Crystal  Space group  System  Functional  Result  lab value
OsSi2S2  P21/c  (30-2) surface  r2SCAN meta-GGA  surface energy 1.19 J/m2  -
KCaCdAlS₄  Pc  -  r2SCAN meta-GGA  hydrostatic piezoelectric coefficient 57.3 pC/N; largest piezoelectric shear coefficient 71.5 pC/N; largest coupling of a shear thickness vibration 36.9 %  -
AgGaTeS  Pna2₁  -  HSE06 hybrid DFT  calculated band gap 1.65 eV  -
LiSc(CN₂)₂  C2/m  -  HSE06 hybrid DFT  volume 11.4 Å³/atom  -
CdInPS  R3m  -  r2SCAN+rVV10  density 4.76 g/cm³; energy above competing phases 12 meV/atom; cohesive energy 3.21 eV/atom  -
alumotantite (AlTaO₄)  -  -  HSE06 hybrid DFT  volume 10.0 Å³/atom  volume = 10.06 Å³/atom (diffraction)
Sc2MgIr2Sb2  R-3m  -  r2SCAN, with independent particles  film's extinction coefficient k at 365 nm 1.90; film's refractive index n at 365 nm 3.06  -
Pb₂CoMnO₆  R3  -  r2SCAN+U, averaged at 300 K  mean hole mass 2.62 mₑ  -
Zn₃ZrTi₂N₆  Cmc2₁  -  r2SCANh, of the electrons alone, at long wavelengths  birefringence 0.395; refractive index 2.902  -
Sm₅YN₄  R3̄m  -  r2SCAN meta-GGA  volume 20.0 Å³/atom  -
NbZn₂Ga  P4/mmm  (111) face  r2SCAN meta-GGA  work function 4.60 eV  -
MoTc₆Ni  P6̄m2  -  DFT (PBEsol)  density 11.20 g/cm³; energy above competing phases 101 meV/atom; states at Fermi level 1.01 per eV per atom  -
Ca₃B₇C₁₃  Pmm2  -  r2SCAN meta-GGA  shear modulus 73 GPa; Young's modulus 187 GPa  -
Fe2Pd6Cu  Fmmm  -  r2SCAN meta-GGA  width of the hyperbolic range of photon energy 0.00 eV; chroma C* 2; lightness L* 85; redness a* -1; yellowness b* 2; least plasma energy over polarisations 5.52 eV  -
Tm11S14  Cm  -  r2SCAN meta-GGA  volume 22.4 Å³/atom  -
ZnGa₂SnN₄  P4̄2m  -  HSE06 with spin-orbit coupling where it matters, at 300 K  density-of-states mass of the holes in HSE06 1.65 mₑ  -